Simulation summary

Calculations on magnesium telluride (MgTe) [R3̄m] (-2% uniaxial strain along [11-20]) with r2SCAN+D3(BJ) yield a calculated minimum direct band gap of 2.869 eV. In the lab, unstrained MgTe (F-43m) shows a band gap of 3.5 eV (quoted in the Experimental column of Table 1).